Relaxed structures from a DFT study of Pb on Zr's site in ZrSiO4 (I41/amd)

They can include metastable forms and reference structures, such as a clean host or a free molecule. Learned potentials proposed many of the starting structures, and made any amorphous part.

A periodic cell (O168PbSi42Zr41, charge -1, atomic moments summing to 0.9 μB), relaxed in r2SCAN with forces of up to 0.11 eV/Å left:
252
Lattice="-13.2452 0 5.988 -6.6226 -13.2452 0 3.3113 3.3113 14.9701" pbc="T T T"
O -4.389 -8.279 0.372
Si -3.312 -4.967 0.748
O -6.623 -10.514 1.127
O -6.622 -12.9 1.208
O -9.925 -12.813 1.818
O -3.299 -6.176 1.833
O -3.319 -3.744 1.818
Zr -3.311 -1.655 2.247
Si -6.621 -11.662 2.255
Si -6.625 -4.895 2.253
O -1.224 -1.685 2.677
O -5.397 -1.625 2.677
O -7.91 -8.279 2.822
O -5.328 -8.28 2.822
O -12.027 -11.594 3.318
O -7.839 -11.614 3.331
O -7.843 -4.942 3.33
O -5.406 -4.943 3.329
Zr -9.935 -11.587 3.744
Zr -9.938 -4.969 3.744
Zr -3.313 -4.969 3.742
Si -6.62 -1.64 3.743
Si -6.619 -8.279 3.789
O -9.966 -9.509 4.188
O -9.967 -7.047 4.189
O -3.269 -7.048 4.19
O -9.932 -2.877 4.165
O -3.315 -2.876 4.17
O -3.306 -0.435 4.169
O -13.218 -9.501 4.81
O -13.218 -7.056 4.811
O -6.621 -2.864 4.813
O -6.622 -0.428 4.824
O -0.002 -0.448 4.814
O -6.618 -9.504 4.864
O -6.619 -7.053 4.863
Zr -13.242 -11.585 5.241
Zr -6.621 -11.592 5.248
Si -9.932 -8.279 5.244
Zr -13.244 -4.976 5.237
Zr -6.627 -4.965 5.244
Si -9.933 -1.66 5.24
Si -3.311 -1.655 5.239
O -17.764 -11.604 5.654
O -15.33 -11.585 5.67
O -11.154 -11.598 5.668
O -8.713 -11.587 5.669
O -11.157 -4.958 5.669
O -8.718 -4.966 5.669
O -4.534 -4.967 5.666
O -2.091 -4.958 5.668
O -15.25 -8.28 6.278
O -11.139 -8.28 6.33
O -8.71 -8.279 6.315
O -4.52 -8.28 6.316
O -11.15 -1.671 6.313
O -8.714 -1.658 6.312
O -4.531 -1.653 6.311
O -2.092 -1.657 6.312
Si -16.554 -11.591 6.738
Si -9.934 -11.589 6.737
Zr -13.219 -8.282 6.745
Si -9.937 -4.966 6.739
Si -3.314 -4.966 6.735
Zr -13.245 -1.685 6.73
Zr -6.624 -1.652 6.732
Zr -6.618 -8.279 6.752
O -13.232 -10.374 7.165
O -6.621 -10.374 7.177
O -13.236 -6.195 7.165
O -6.63 -6.184 7.173
O -13.248 -3.764 7.16
O -6.632 -3.743 7.158
O -6.623 0.434 7.165
O 0.001 0.432 7.162
O -16.542 -10.383 7.823
O -9.931 -10.372 7.813
O -9.935 -6.186 7.812
O -3.314 -6.188 7.805
O -9.933 -3.749 7.814
O -3.317 -3.744 7.804
O -9.936 0.429 7.806
O -3.31 0.436 7.807
Si -13.242 -11.592 8.236
Zr -16.549 -8.279 8.242
Zr -9.927 -8.278 8.236
Zr -3.307 -8.281 8.234
Si -13.246 -4.977 8.235
Si -6.632 -4.96 8.233
Zr -9.937 -1.657 8.234
Zr -3.313 -1.653 8.232
Si 0.001 1.648 8.239
O -14.451 -8.283 8.659
O -12.011 -8.282 8.675
O -7.841 -8.278 8.662
O -5.399 -8.282 8.663
O -12.021 -1.686 8.666
O -7.845 -1.657 8.655
O -5.406 -1.653 8.654
O -1.221 -1.654 8.654
O -18.648 -11.616 9.319
O -14.459 -11.594 9.31
O -12.022 -11.591 9.307
O -14.463 -4.967 9.309
O -12.026 -4.972 9.306
O -7.848 -4.96 9.309
O -5.409 -4.958 9.294
O -1.219 1.645 9.309
O 1.221 1.649 9.309
Zr -16.553 -11.588 9.733
Zr -9.933 -11.588 9.729
Si -13.24 -8.283 9.736
Si -6.621 -8.281 9.732
Zr -9.938 -4.965 9.734
Zr -3.317 -4.966 9.717
Si -13.246 -1.67 9.731
Si -6.626 -1.653 9.727
Si -0.001 -1.654 9.727
O -3.314 -2.866 10.149
O -3.313 -0.43 10.14
O -16.513 -9.51 10.178
O -9.925 -9.497 10.157
O -9.928 -7.057 10.156
O -3.312 -7.067 10.151
O -9.931 -2.876 10.159
O -9.931 -0.437 10.153
O -13.242 -9.501 10.809
O -6.631 -9.504 10.799
O -13.244 -7.062 10.806
O -6.621 -7.059 10.799
O -13.246 -2.883 10.809
O -6.625 -2.871 10.798
O -6.631 -0.432 10.797
O 0.008 -0.434 10.797
Si -16.542 -8.279 11.233
Si -9.93 -8.277 11.228
Si -3.31 -8.29 11.222
Zr -13.25 -4.97 11.225
Zr -6.627 -4.964 11.221
Si -9.933 -1.653 11.227
Si -3.313 -1.643 11.221
Zr -6.623 1.653 11.229
Zr 0.002 1.652 11.23
O -11.164 -4.967 11.644
O -4.54 -4.967 11.604
O -2.091 -4.967 11.604
O -4.53 1.66 11.65
O -2.092 1.658 11.649
O 2.094 1.655 11.649
O -17.774 -11.594 11.656
O -15.332 -11.601 11.657
O -8.727 -4.965 11.654
O -15.328 -8.278 12.315
O -11.153 -8.278 12.295
O -8.712 -8.274 12.301
O -4.542 -8.32 12.277
O -8.716 -1.652 12.301
O -11.155 -1.649 12.296
O -4.543 -1.614 12.277
O -2.083 -1.614 12.277
Zr -13.24 -8.28 12.728
Zr -6.619 -8.28 12.724
Si -9.95 -4.964 12.722
Si -3.315 -4.967 12.68
Zr -13.245 -1.658 12.72
Zr -6.621 -1.652 12.722
Zr -0.004 -1.655 12.722
Si -9.931 1.651 12.725
Si -3.311 1.663 12.722
O -6.628 -10.373 13.147
O -13.246 -6.188 13.145
O -6.647 -6.184 13.136
O -13.244 -3.747 13.146
O -6.647 -3.747 13.135
O -6.627 0.44 13.147
O 0.005 0.438 13.146
O -13.245 -10.369 13.15
O -3.314 -6.259 13.645
O -3.314 -3.675 13.645
O -16.553 -10.374 13.795
O -9.934 -10.355 13.786
O -9.966 -6.187 13.789
O -9.967 -3.74 13.787
O -9.934 0.434 13.8
O -3.311 0.451 13.798
Zr -9.934 -8.267 14.22
Zr -3.31 -8.286 14.213
Si -13.252 -4.967 14.214
Si -6.694 -4.965 14.211
Zr -9.936 -1.658 14.221
Zr -3.313 -1.648 14.212
Si -6.623 1.657 14.222
Si 0 1.655 14.221
O -14.462 -8.281 14.649
O -12.025 -8.277 14.643
O -5.414 -8.291 14.633
O -12.029 -1.654 14.641
O -7.85 -1.659 14.649
O -5.416 -1.641 14.632
O -1.209 -1.641 14.633
O -7.847 -8.271 14.65
O -14.475 -4.967 15.275
O -12.042 -4.967 15.295
O -7.932 -4.964 15.255
O -5.545 -4.965 15.338
O 1.219 1.644 15.293
O -7.843 1.655 15.293
O -5.405 1.666 15.293
O -1.219 1.667 15.293
Si -13.242 -8.28 15.719
Si -6.622 -8.278 15.719
Zr -9.96 -4.962 15.726
Pb -3.311 -4.967 15.719
Si -6.625 -1.653 15.717
Zr -9.932 1.653 15.717
Zr -3.311 1.685 15.713
O -16.554 -9.504 16.129
O -9.937 -9.481 16.14
O -9.946 -7.052 16.145
O -9.947 -2.87 16.141
O -3.313 -2.732 16.096
O -9.938 -0.435 16.143
O -3.313 -0.346 16.176
O -13.235 -9.5 16.789
O -13.245 -7.059 16.787
O -6.634 -7.068 16.802
O -13.25 -2.874 16.785
O -6.635 -2.862 16.802
O -6.619 -0.429 16.786
Si -9.937 -8.269 17.218
Zr -13.251 -4.967 17.208
Zr -6.625 -4.966 17.223
Si -9.938 -1.653 17.216
Zr -6.617 1.657 17.218
O -8.718 -4.965 17.63
O -8.712 1.653 17.637
O -4.532 1.685 17.647
O -11.156 -4.965 17.652
O -15.326 -8.318 18.267
O -11.154 -8.274 18.292
O -11.157 -1.658 18.288
O -8.717 -1.649 18.285
Zr -13.247 -8.282 18.713
Si -9.924 -4.967 18.713
Si -9.931 1.65 18.71
O -13.227 -6.186 19.126
O -13.228 -3.749 19.126
O -6.621 2.872 19.14
O -9.934 0.423 19.775
O -9.932 2.861 19.787
Si -13.176 -4.968 20.201
O -12.021 -1.663 20.638

A periodic cell (O64PbSi16Zr15), relaxed in HSE06:
96
Lattice="6.6226 -6.6226 5.988 6.6226 6.6226 5.988 -6.6226 -6.6226 5.988" pbc="T T T"
O -1.217 -1.656 2.668
O 1.218 -1.656 2.668
Si 0 -1.657 3.742
Zr 3.314 1.657 3.742
O 3.318 -2.873 4.16
O 3.318 -0.44 4.16
O 0 -2.874 4.815
O 0 -0.439 4.815
Zr 0 -4.968 5.244
Si 3.303 -1.657 5.232
O -4.526 -4.97 5.656
O -2.095 -4.965 5.661
O 2.096 -4.965 5.66
O 4.526 -4.97 5.656
O 2.096 1.652 5.66
O 4.526 1.657 5.656
O 2.089 -1.657 6.308
O 4.492 -1.656 6.348
Si -3.312 -4.967 6.736
Si 3.313 -4.967 6.736
Zr 0 -1.657 6.732
Pb 6.624 -1.656 6.736
Si 3.313 1.653 6.736
Zr 6.623 4.966 6.74
O 6.623 -3.787 7.124
O 6.623 0.474 7.124
O 0.001 -6.18 7.16
O 6.623 -6.19 7.163
O 0 -3.749 7.152
O 6.623 2.878 7.164
O -3.314 -6.184 7.811
O 3.314 -6.184 7.811
O -3.309 -3.753 7.816
O 3.31 -3.753 7.816
O 3.31 0.44 7.816
O 3.314 2.871 7.811
Zr -3.311 -8.279 8.227
Zr 3.312 -8.279 8.228
Si 0 -4.962 8.231
Si 6.623 -4.976 8.239
Zr 3.301 -1.657 8.245
Si 6.623 1.663 8.239
O -1.218 -8.279 8.636
O 1.218 -8.279 8.636
O -1.213 -1.657 8.652
O 1.213 -1.657 8.652
O 5.383 -1.657 8.702
O 7.862 -1.656 8.702
O -1.217 -4.955 9.304
O 1.218 -4.955 9.304
O 5.407 -4.962 9.311
O 7.839 -4.962 9.312
O 5.407 1.649 9.312
O 7.839 1.649 9.312
Si 0 -8.279 9.708
Zr 3.309 -4.966 9.73
Si 0 -1.657 9.73
Zr 3.31 1.653 9.73
Zr 9.936 1.653 9.729
Si 6.623 -1.656 9.751
O 3.306 -9.495 10.148
O 3.306 -7.063 10.148
O 3.298 -2.874 10.156
O 9.947 -2.874 10.156
O 3.298 -0.439 10.156
O 9.947 -0.439 10.156
O 0 -9.519 10.757
O 0 -7.04 10.757
O 0 -2.87 10.807
O 6.623 -2.875 10.824
O 0 -0.444 10.807
O 6.623 -0.438 10.824
Zr 0.001 -11.601 11.214
Si 3.32 -8.279 11.22
Zr 0 -4.957 11.215
Zr 6.623 -4.968 11.233
Si 3.306 -1.656 11.229
Si 9.94 -1.657 11.229
O 2.097 -4.966 11.644
O 4.528 -4.971 11.649
O 2.131 -8.279 12.335
O 4.534 -8.279 12.296
O 2.092 -1.656 12.307
O 4.524 -1.657 12.3
O 8.722 -1.656 12.3
O 11.154 -1.656 12.307
Si 3.31 -4.969 12.724
Zr 6.623 -1.657 12.724
O 6.623 -6.188 13.14
O 6.623 -3.755 13.148
O 3.313 -6.183 13.804
O 3.309 -3.752 13.799
Zr 3.322 -8.279 14.233
Si 6.623 -4.973 14.218
O 5.405 -4.981 15.292
O 7.84 -4.981 15.292

A periodic cell (O64PbSi16Zr15, charge -1, net moment 1 μB), relaxed in HSE06 with forces of up to 0.15 eV/Å left:
96
Lattice="6.6226 -6.6226 5.988 6.6226 6.6226 5.988 -6.6226 -6.6226 5.988" pbc="T T T"
O -1.223 -1.657 2.677
O 1.223 -1.657 2.678
Si 0 -1.657 3.741
Zr 3.316 1.658 3.743
O 3.3 -2.871 4.154
O 3.3 -0.443 4.153
O 0 -2.88 4.807
O 0 -0.434 4.806
Zr 0 -4.965 5.246
Si 3.256 -1.656 5.232
O -4.521 -4.971 5.653
O -2.094 -4.963 5.665
O 2.095 -4.963 5.665
O 4.521 -4.97 5.652
O 2.094 1.649 5.664
O 4.522 1.657 5.653
O 2.026 -1.657 6.285
O 4.403 -1.656 6.359
Si -3.313 -4.966 6.736
Si 3.314 -4.965 6.736
Zr 0 -1.653 6.737
Pb 6.623 -1.658 6.735
Si 3.313 1.652 6.735
Zr 6.624 4.966 6.736
O 6.624 -3.878 7.113
O 0.001 -3.752 7.148
O 6.623 0.565 7.113
O 6.623 -6.253 7.186
O 0.001 -6.177 7.169
O 6.623 2.939 7.187
O -3.316 -6.185 7.808
O 3.316 -6.184 7.807
O -3.309 -3.758 7.82
O 3.309 -3.758 7.82
O 3.309 0.445 7.82
O 3.317 2.871 7.806
Zr -3.316 -8.281 8.22
Zr 3.316 -8.28 8.225
Si 0.001 -4.957 8.235
Si 6.623 -5.024 8.241
Zr 3.316 -1.656 8.236
Si 6.623 1.711 8.243
O -1.225 -8.278 8.609
O 1.226 -8.279 8.608
O -1.216 -1.657 8.656
O 1.217 -1.657 8.656
O 5.341 -1.657 8.804
O 7.905 -1.657 8.804
O 5.409 -4.979 9.318
O 7.838 -4.98 9.318
O -1.225 -4.934 9.295
O 1.226 -4.934 9.295
O 5.406 1.666 9.318
O 7.839 1.667 9.318
Si 0 -8.279 9.68
Zr 3.31 -4.964 9.733
Si 0 -1.657 9.729
Zr 3.306 1.651 9.73
Zr 9.939 1.651 9.728
Si 6.623 -1.657 9.78
O 3.323 -9.495 10.143
O 3.323 -7.064 10.142
O 3.278 -2.88 10.163
O 9.967 -2.881 10.164
O 3.279 -0.432 10.164
O 9.967 -0.432 10.164
O 0 -9.561 10.656
O 0 -6.997 10.656
O 0 -2.872 10.804
O 0 -0.441 10.804
O 6.623 -2.882 10.851
O 6.623 -0.431 10.851
Zr 0.001 -11.586 11.22
Si 3.367 -8.279 11.219
Zr 0 -4.972 11.22
Zr 6.621 -4.973 11.239
Si 3.302 -1.657 11.225
Si 9.944 -1.657 11.225
O 2.101 -4.965 11.641
O 4.528 -4.973 11.653
O 2.22 -8.279 12.346
O 4.597 -8.28 12.273
O 2.094 -1.656 12.31
O 4.522 -1.656 12.29
O 8.724 -1.656 12.291
O 11.151 -1.657 12.311
Si 3.309 -4.97 12.724
Zr 6.622 -1.658 12.724
O 6.623 -6.184 13.138
O 6.624 -3.758 13.157
O 3.313 -6.178 13.807
O 3.306 -3.751 13.795
Zr 3.308 -8.277 14.224
Si 6.623 -4.978 14.223
O 5.398 -5.001 15.284
O 7.848 -5.001 15.284

A periodic cell (O64PbSi16Zr15, charge -2), relaxed in HSE06:
96
Lattice="6.6226 -6.6226 5.988 6.6226 6.6226 5.988 -6.6226 -6.6226 5.988" pbc="T T T"
O -1.23 -1.657 2.697
O 1.23 -1.657 2.697
Zr 3.317 1.657 3.749
Si 0 -1.658 3.75
O 3.286 -2.876 4.152
O 3.291 -0.443 4.154
O 0 -2.889 4.803
O 0 -0.429 4.804
Si 3.211 -1.661 5.23
Zr 0 -4.964 5.263
O -4.518 -4.971 5.657
O -2.094 -4.963 5.678
O 2.094 -4.963 5.678
O 4.518 -4.972 5.657
O 2.095 1.643 5.678
O 4.518 1.653 5.656
O 1.965 -1.657 6.257
O 4.308 -1.667 6.38
Si -3.316 -4.967 6.744
Si 3.316 -4.967 6.744
Pb 6.623 -1.658 6.744
Si 3.317 1.646 6.744
Zr 6.623 4.965 6.732
Zr 0 -1.659 6.756
O 6.623 -3.971 7.109
O 6.623 0.658 7.107
O 6.623 -6.316 7.231
O 0 -6.18 7.185
O 0 -3.757 7.153
O 6.623 3.002 7.234
O -3.32 -6.188 7.81
O 3.319 -6.189 7.81
O -3.309 -3.765 7.832
O 3.309 -3.765 7.832
O 3.312 0.444 7.831
O 3.32 2.868 7.811
Zr -3.319 -8.282 8.227
Zr 3.319 -8.282 8.226
Si 0 -4.957 8.245
Zr 3.328 -1.661 8.246
Si 6.623 -5.069 8.258
Si 6.623 1.754 8.258
O -1.229 -8.283 8.598
O 1.229 -8.283 8.599
O -1.22 -1.659 8.668
O 1.22 -1.66 8.668
O 5.296 -1.659 8.903
O 7.949 -1.659 8.903
O 5.406 -4.993 9.335
O 7.84 -4.993 9.335
O -1.234 -4.917 9.291
O 1.234 -4.917 9.291
O 5.407 1.674 9.336
O 7.838 1.675 9.336
Si 0 -8.281 9.672
Zr 3.306 -4.965 9.737
Si 0 -1.659 9.738
Zr 3.306 1.645 9.738
Zr 9.939 1.645 9.739
Si 6.623 -1.659 9.803
O 3.338 -9.499 10.14
O 3.332 -7.066 10.142
O 3.259 -2.894 10.184
O 9.987 -2.893 10.185
O 3.259 -0.425 10.185
O 9.986 -0.426 10.185
O 0 -9.607 10.574
O 0 -6.955 10.572
O 0 -2.879 10.808
O 0 -0.439 10.807
O 6.622 -2.888 10.877
O 6.623 -0.431 10.878
Zr 0 -11.575 11.231
Si 3.412 -8.283 11.218
Zr 0 -4.987 11.228
Zr 6.623 -4.977 11.248
Si 3.298 -1.659 11.23
Si 9.948 -1.66 11.23
O 2.105 -4.969 11.644
O 4.528 -4.98 11.666
O 4.658 -8.279 12.245
O 2.098 -1.66 12.323
O 4.52 -1.66 12.292
O 8.725 -1.66 12.292
O 11.148 -1.659 12.323
O 2.314 -8.29 12.368
Si 3.306 -4.976 12.732
Zr 6.623 -1.659 12.731
O 6.623 -6.183 13.142
O 6.623 -3.762 13.172
O 3.311 -6.179 13.819
O 3.303 -3.755 13.798
Zr 3.294 -8.284 14.234
Si 6.623 -4.984 14.234
O 5.389 -5.022 15.279
O 7.857 -5.022 15.28

A periodic cell (O64PbSi16Zr15, charge +1, net moment 1 μB), relaxed in HSE06 with forces of up to 0.34 eV/Å left:
96
Lattice="6.6226 -6.6226 5.988 6.6226 6.6226 5.988 -6.6226 -6.6226 5.988" pbc="T T T"
O -1.218 -1.658 2.667
O 1.218 -1.659 2.667
Si 0 -1.655 3.74
Zr 3.302 1.643 3.731
O 3.327 -2.875 4.163
O 3.321 -0.438 4.162
O 0 -2.882 4.807
O 0 -0.44 4.816
Si 3.308 -1.657 5.231
Zr 0.001 -4.967 5.276
O -4.529 -4.976 5.653
O -2.097 -4.966 5.658
O 2.096 -4.966 5.659
O 4.53 -4.975 5.655
O 4.566 1.619 5.708
O 2.116 1.655 5.652
O 2.094 -1.66 6.308
O 4.501 -1.646 6.348
Si -3.314 -4.969 6.733
Si 3.314 -4.97 6.734
Pb 6.621 -1.75 6.709
Zr 0.002 -1.649 6.722
Si 3.31 1.648 6.75
Zr 6.623 4.993 6.737
O 6.624 -3.82 7.12
O 6.623 2.896 7.143
O 0 -6.175 7.16
O 6.624 -6.201 7.162
O 0 -3.746 7.155
O 6.622 0.498 7.182
O -3.316 -6.184 7.811
O 3.316 -6.184 7.812
O -3.319 -3.757 7.815
O 3.319 -3.757 7.815
O 3.3 0.437 7.827
O 3.309 2.87 7.814
Zr -3.309 -8.282 8.234
Zr 3.309 -8.282 8.229
Si 0 -4.959 8.23
Si 6.623 -4.997 8.244
Zr 3.292 -1.659 8.242
Si 6.622 1.767 8.279
O -1.216 -8.264 8.639
O 1.216 -8.264 8.64
O -1.211 -1.651 8.643
O 1.213 -1.651 8.643
O 5.394 -1.644 8.677
O 7.852 -1.644 8.677
O -1.218 -4.953 9.306
O 1.219 -4.953 9.306
O 5.408 -4.972 9.313
O 7.838 -4.972 9.313
O 5.395 1.675 9.301
O 7.851 1.674 9.3
Si 0 -8.272 9.712
Zr 3.322 -4.979 9.719
Si 0.001 -1.649 9.718
Si 6.623 -1.646 9.745
Zr 3.283 1.653 9.733
Zr 9.963 1.653 9.738
O 3.302 -7.062 10.15
O 3.296 -9.497 10.151
O 3.291 -2.887 10.158
O 9.955 -2.887 10.16
O 3.306 -0.445 10.153
O 9.941 -0.446 10.153
O 0 -9.527 10.749
O 0 -7.048 10.793
O 0 -2.866 10.792
O 6.622 -2.868 10.811
O 0 -0.445 10.803
O 6.622 -0.424 10.812
Zr -0.002 -11.616 11.204
Si 3.316 -8.279 11.221
Zr 6.624 -4.966 11.229
Zr 0.001 -4.927 11.163
Si 3.309 -1.663 11.228
Si 9.937 -1.662 11.228
O 4.509 -4.967 11.64
O 2.058 -5.004 11.693
O 2.122 -8.268 12.337
O 4.529 -8.282 12.297
O 2.094 -1.661 12.305
O 4.526 -1.659 12.3
O 8.72 -1.659 12.299
O 11.153 -1.661 12.305
Si 3.313 -4.975 12.735
Zr 6.625 -1.654 12.725
O 6.623 -6.177 13.131
O 6.623 -3.753 13.142
O 3.323 -6.185 13.815
O 3.314 -3.754 13.802
Zr 3.331 -8.282 14.232
Si 6.623 -4.969 14.215
O 5.408 -4.984 15.29
O 7.837 -4.984 15.292

A periodic cell (O64PbSi16Zr15, charge +2), relaxed in HSE06 with forces of up to 0.13 eV/Å left:
96
Lattice="6.6226 -6.6226 5.988 6.6226 6.6226 5.988 -6.6226 -6.6226 5.988" pbc="T T T"
O -1.189 -1.705 2.646
O 1.233 -1.671 2.701
Si -0.006 -1.68 3.751
Zr 3.31 1.644 3.76
O 3.32 -2.855 4.164
O 3.283 -0.436 4.167
O -0.057 -2.88 4.844
O -0.067 -0.475 4.842
Zr -0.009 -4.984 5.245
Si 3.253 -1.648 5.236
O 2.087 -4.903 5.644
O -4.537 -4.937 5.668
O -2.104 -4.944 5.664
O 4.526 -4.943 5.653
O 4.543 1.618 5.657
O 2.104 1.651 5.672
O 2.038 -1.666 6.311
O 4.436 -1.588 6.359
Si -3.319 -4.934 6.748
Si 3.305 -4.931 6.722
Zr -0.009 -1.673 6.721
Si 3.327 1.643 6.742
Zr 6.661 4.951 6.77
Pb 6.439 -1.77 6.901
O 6.65 -3.837 7.146
O 6.577 0.411 7.071
O 0.049 -6.191 7.16
O 6.625 -6.221 7.176
O -0.061 -3.747 7.174
O 6.635 2.828 7.151
O -3.296 -6.156 7.827
O 3.293 -6.158 7.771
O -3.357 -3.712 7.83
O 3.33 -3.715 7.811
O 3.286 0.436 7.835
O 3.362 2.863 7.81
Zr 3.366 -8.272 8.158
Si 0.011 -4.977 8.235
Si 6.606 1.598 8.222
Zr -3.292 -8.262 8.251
Si 6.636 -5.026 8.267
Zr 3.249 -1.632 8.288
O 1.274 -8.475 8.572
O 1.205 -1.671 8.649
O 7.862 -1.679 8.642
O -1.154 -8.171 8.74
O -1.198 -1.659 8.655
O 5.368 -1.68 8.781
O 5.418 -4.956 9.324
O 7.844 -5.013 9.34
O 1.233 -4.906 9.303
O 5.399 1.602 9.306
O 7.821 1.613 9.297
O -1.175 -5.057 9.355
Si 0.116 -8.444 9.672
Zr 3.33 -4.911 9.705
Si 0.016 -1.654 9.739
Zr 3.299 1.662 9.736
Zr 9.92 1.68 9.732
Si 6.661 -1.675 9.777
O 3.429 -7.01 10.011
O 3.251 -9.465 10.132
O 9.99 -2.869 10.181
O 3.301 -2.847 10.178
O 3.287 -0.424 10.182
O 9.967 -0.434 10.177
O 0.709 -7.164 10.712
O -0.093 -9.513 10.842
O 0.007 -2.866 10.819
O 6.683 -2.889 10.837
O 0.02 -0.457 10.817
O 6.674 -0.453 10.828
Si 3.248 -8.176 11.07
Zr -0.011 -11.651 11.224
Zr 0.032 -4.877 11.22
Si 9.974 -1.65 11.25
Zr 6.618 -4.986 11.254
Si 3.328 -1.638 11.262
O 2.104 -4.945 11.645
O 1.626 -7.782 11.652
O 4.526 -4.982 11.656
O 2.117 -1.652 12.345
O 8.75 -1.651 12.294
O 11.194 -1.651 12.307
O 4.553 -1.643 12.333
O 4.168 -8.249 12.365
Si 3.313 -4.967 12.736
Zr 6.653 -1.669 12.719
O 6.612 -6.216 13.151
O 6.578 -3.774 13.153
O 3.253 -6.193 13.813
O 3.333 -3.749 13.818
Si 6.606 -4.994 14.224
Zr 3.388 -8.26 14.365
O 5.394 -5.008 15.302
O 7.82 -4.956 15.306

A periodic cell (O64PbSi16Zr15, charge +2), relaxed in DD-RSH-CAM with forces of up to 0.18 eV/Å left:
96
Lattice="6.6226 -6.6226 5.988 6.6226 6.6226 5.988 -6.6226 -6.6226 5.988" pbc="T T T"
O -1.185 -1.697 2.653
O 1.222 -1.666 2.702
Si -0.007 -1.678 3.754
Zr 3.311 1.639 3.759
O 3.318 -2.851 4.165
O 3.299 -0.442 4.171
O -0.051 -2.871 4.846
O -0.061 -0.482 4.848
Zr -0.009 -4.981 5.241
Si 3.265 -1.649 5.234
O 2.096 -4.911 5.644
O -4.529 -4.933 5.671
O -2.111 -4.941 5.665
O 4.519 -4.941 5.652
O 2.116 1.645 5.671
O 4.54 1.622 5.656
O 2.059 -1.663 6.313
O 4.44 -1.601 6.359
Si -3.317 -4.935 6.749
Si 3.306 -4.931 6.721
Zr 0.024 -1.675 6.718
Si 3.331 1.641 6.741
Zr 6.66 4.955 6.778
Pb 6.44 -1.768 6.909
O 6.578 0.413 7.077
O 0.043 -6.183 7.161
O 6.626 -6.209 7.175
O -0.047 -3.754 7.173
O 6.64 -3.835 7.152
O 6.635 2.826 7.154
O -3.295 -6.151 7.825
O 3.301 -6.149 7.77
O -3.35 -3.725 7.837
O 3.329 -3.723 7.812
O 3.294 0.44 7.833
O 3.357 2.853 7.808
Zr 3.364 -8.275 8.161
Si 0.013 -4.976 8.235
Si 6.607 1.6 8.22
Zr -3.299 -8.262 8.255
Si 6.636 -5.021 8.267
Zr 3.25 -1.631 8.295
O 1.264 -8.469 8.567
O -1.186 -1.66 8.648
O 7.854 -1.68 8.643
O -1.149 -8.188 8.73
O 1.202 -1.665 8.653
O 5.377 -1.681 8.78
O 5.424 -4.96 9.324
O 7.837 -5.006 9.338
O 1.224 -4.912 9.307
O 5.407 1.606 9.303
O 7.813 1.612 9.296
O -1.162 -5.045 9.358
Si 0.114 -8.452 9.665
Zr 3.329 -4.915 9.706
Si 0.016 -1.652 9.738
Zr 3.306 1.663 9.736
Zr 9.92 1.682 9.727
Si 6.661 -1.672 9.778
O 3.404 -7.013 10.009
O 3.24 -9.456 10.123
O 9.991 -2.863 10.183
O 3.302 -2.841 10.178
O 3.29 -0.432 10.183
O 9.972 -0.442 10.179
O 0.688 -7.182 10.708
O -0.09 -9.515 10.833
O 0.01 -2.855 10.819
O 6.679 -2.879 10.837
O 0.014 -0.461 10.815
O 6.672 -0.46 10.829
Si 3.216 -8.175 11.061
Zr -0.011 -11.645 11.223
Zr 0.038 -4.862 11.233
Zr 6.621 -4.986 11.251
Si 9.975 -1.651 11.251
Si 3.327 -1.638 11.261
O 1.6 -7.79 11.633
O 2.11 -4.953 11.649
O 4.52 -4.983 11.659
O 8.759 -1.65 12.295
O 11.186 -1.653 12.31
O 2.124 -1.65 12.344
O 4.542 -1.645 12.333
O 4.107 -8.248 12.365
Si 3.313 -4.968 12.737
Zr 6.652 -1.67 12.719
O 6.586 -3.786 13.148
O 6.616 -6.211 13.152
O 3.261 -6.182 13.819
O 3.332 -3.753 13.814
Si 6.61 -4.994 14.224
Zr 3.391 -8.262 14.369
O 5.403 -5.006 15.299
O 7.817 -4.963 15.304
